First-principles data

formula	symmetry	case	theory	result	measured
Ga4 Mn5 Zn1	P4/mmm	Ge-on-Ga substitution (GeGa) (site 1 of 2), with 25% germanium	DFT-PBEsol	cell length a 2.687 Å; lattice constant c 17.62 Å; average distance from the dopant site to its 12 nearest neighbors 2.609 Å; ΔV/V (per-atom volumes) 0.191 %	-
ordered In0.875Al0.125As0.375Sb0.625	P3m1	-	DFT-r2SCAN	cell length a 4.472 Å; lattice constant c 29.48 Å	-
CsNa2TaS4	I-42m	-	DFT-r2SCAN	cell length a 7.264 Å; lattice constant c 8.986 Å	-
Al5 In2 Sb7	I-4m2	Si-on-Al substitution (SiAl) (site 3 of 3), 1 in every 10 substituted	DFT-r2SCAN	cell length a 4.453 Å; lattice constant c 43.76 Å; average distance from the dopant site to its 4 nearest neighbors 2.658 Å; ΔV/V (per-atom volumes) -0.018 %	-
ordered In0.8Al0.2Sb	I-4m2	Te-on-Sb substitution (TeSb) (site 3 of 3), with 20% tellurium	DFT-r2SCAN	cell length a 4.653 Å; lattice constant c 32.68 Å; average distance from the dopant site to its 4 nearest neighbors 2.940 Å; ΔV/V (per-atom volumes) 4.107 %	-
strontium orthostannate	P4_2/ncm	Fe-on-Sn substitution (FeSn), 1 in every 4 substituted	DFT-r2SCAN	cell length a 5.713 Å; lattice constant c 12.43 Å; average distance from the dopant site to its 6 nearest neighbors 1.950 Å; ΔV/V (per-atom volumes) -2.605 %	-
K2 O4 Zn3	C2/c	N-on-O substitution (NO) (site 1 of 2), 1 in every 16 substituted	DFT-r2SCAN	cell length a 14.81 Å; b-axis lattice constant 6.343 Å; lattice constant c 5.746 Å; average distance from the dopant site to its 3 nearest neighbors 1.972 Å; ΔV/V (per-atom volumes) 0.853 %	-
A-type yttrium oxide	P-3m1	-	DFT-r2SCAN	cell length a 3.656 Å; lattice constant c 5.848 Å	-
Fe5Ga2Al	I4/mmm	-	DFT-PBEsol	cell length a 4.071 Å; lattice constant c 11.09 Å	-
Pb1 Te2	Pnnm	-	DFT-r2SCAN	cell length a 6.220 Å; b-axis lattice constant 7.925 Å; lattice constant c 4.814 Å; mass density 6.471 g cm⁻³; nearest-neighbor distance averaged over all atoms 2.923 Å; minimum interatomic distance 2.756 Å	-
Ba3 O9 Sc2 Zr1	P-3m1	Y-on-Sc substitution (YSc), 1 in every 4 substituted	DFT-r2SCAN	cell length a 5.973 Å; lattice constant c 7.343 Å; average distance from the dopant site to its 6 nearest neighbors 2.213 Å; ΔV/V (per-atom volumes) 2.822 %	-
Al9 Mo1 Pt1 W1	P312	-	DFT-r2SCAN	cell length a 4.924 Å; lattice constant c 8.624 Å	-
Ag2 Ge1 S3	Imm2	-	DFT-HSE06	cell length a 3.753 Å; b-axis lattice constant 11.82 Å; lattice constant c 6.075 Å; mass density 4.740 g cm⁻³; nearest-neighbor distance averaged over all atoms 2.323 Å; minimum interatomic distance 2.162 Å	Ag2 Ge1 S3 (orthorhombic, Cmc21): density = 4.828 g/cm³ (calculated from lattice parameters, X-ray)
Al1 Au2 Ba1 Ga1	P4/nmm	-	DFT-r2SCAN	cell length a 4.667 Å; lattice constant c 10.45 Å; mass density 9.157 g cm⁻³; nearest-neighbor distance averaged over all atoms 2.811 Å; minimum interatomic distance 2.628 Å	-
Ca5 S6 Sr1	C2/m	P-on-S substitution (PS) (site 2 of 2), 1 in every 24 substituted	DFT-r2SCAN	cell length a 7.075 Å; b-axis lattice constant 12.25 Å; lattice constant c 7.039 Å; average distance from the dopant site to its 6 nearest neighbors 2.928 Å; ΔV/V (per-atom volumes) 0.416 %	-
Au1 F6 Sb1	P-1	H-on-F substitution (HF) (site 2 of 3), 1 in every 24 substituted	DFT-PBEsol	cell length a 5.371 Å; b-axis lattice constant 5.631 Å; lattice constant c 5.936 Å; average distance from the dopant site to its 2 nearest neighbors 1.924 Å; ΔV/V (per-atom volumes) -6.081 %	-
Ag1 Hf1 Zn1	P-62m	-	DFT-r2SCAN	cell length a 7.775 Å; lattice constant c 3.002 Å	-
ordered PbS0.375Se0.125Te0.5	R-3m	Ga-on-Pb substitution (GaPb) (next to 2 S, 1 Se and 3 Te), 1 in every 16 substituted	DFT-r2SCAN	cell length a 8.855 Å; lattice constant c 21.63 Å; average distance from the dopant site to its 6 nearest neighbors 2.965 Å; ΔV/V (per-atom volumes) -0.899 %	-
MgLa2Ni4Sb3	P-4m2	-	DFT-r2SCAN	cell length a 4.390 Å; lattice constant c 10.28 Å	-
Cl4 Hg2 K2 O3 S1	P2_1/m	-	DFT-HSE06	cell length a 9.762 Å; b-axis lattice constant 6.088 Å; lattice constant c 10.36 Å	a = 9.532, b = 5.959, c = 10.176 Å (on the paper's own axes)
MnAl	Pm-3m	-	DFT-r2SCAN	cell length a 3.027 Å; mass density 4.906 g cm⁻³; nearest-neighbor distance averaged over all atoms 2.621 Å; minimum interatomic distance 2.621 Å	a = 2.98 Å (CsCl type); MnAl (τ (L1_0), P4/mmm): density = 5.2 g/cm³
YbIr2	Fd-3m	-	DFT-r2SCAN	cell length a 7.471 Å	a = 7.477 Å (MgCu2 type (C15))
ordered ZnSi0.5Ge0.5P2	I-4	-	DFT-r2SCAN	cell length a 5.412 Å; lattice constant c 10.60 Å	-
moncheite (platinum ditelluride)	-	Nb-on-Pt substitution (NbPt), with 16.7% niobium	DFT-r2SCAN	cell length a 3.961 Å; lattice constant c 6.006 Å; average distance from the dopant site to its 6 nearest neighbors 2.828 Å; ΔV/V (per-atom volumes) 5.659 %	-
ordered Hg0.2Cd0.8S0.2Te0.8	I-4	-	DFT-r2SCAN	cell length a 10.15 Å; lattice constant c 6.424 Å; mass density 5.987 g cm⁻³; nearest-neighbor distance averaged over all atoms 2.703 Å; average bond length from Cd to its 4 closest atoms 2.772 Å	-
Al2 As3 In4 P3	Pmm2	-	DFT-r2SCAN	cell length a 4.129 Å; b-axis lattice constant 4.147 Å; lattice constant c 17.61 Å	-
Au1 In1 Zr1	F-43m	Tl-on-In substitution (TlIn), 1 in every 8 substituted	DFT-r2SCAN	cell length a 6.474 Å; average distance from the dopant site to its 4 nearest neighbors 2.838 Å; ΔV/V (per-atom volumes) 0.276 %	-
Ag2 Au1	I4/mmm	Pt-on-Ag substitution (PtAg), 1 in every 18 substituted	DFT-r2SCAN	cell length a 2.891 Å; lattice constant c 12.35 Å; average distance from the dopant site to its 12 nearest neighbors 2.885 Å; ΔV/V (per-atom volumes) -0.724 %	-
BiInNi2O6	R3	Pb substituting for Bi, 1 in 4	DFT-r2SCAN	cell length a 5.322 Å; lattice constant c 13.48 Å; average distance from the dopant site to its 6 nearest neighbors 2.228 Å; ΔV/V (per-atom volumes) 2.065 %	-
ordered Zr0.5Ti0.5Se0.5Te1.5	Pm	Fe-on-Ti substitution (FeTi), with 12.5% iron	r2SCAN+rVV10	cell length a 6.583 Å; b-axis lattice constant 3.828 Å; lattice constant c 6.648 Å; average distance from the dopant site to its 6 nearest neighbors 2.732 Å; ΔV/V (per-atom volumes) -0.120 %	-
InGaSeTe	-	I substituting for Se in a sheet, 1 in 9	DFT-r2SCAN	cell length a 4.125 Å; thickness between the outermost atoms 5.208 Å; average distance from the dopant site to its 3 nearest neighbors 2.956 Å; change in the in-plane area per atom 3.000 %	-
ordered W0.75Mo0.25S1.25Te0.75	Cm	-	r2SCAN+D3(BJ)	cell length a 27.41 Å; b-axis lattice constant 3.301 Å; lattice constant c 5.663 Å	-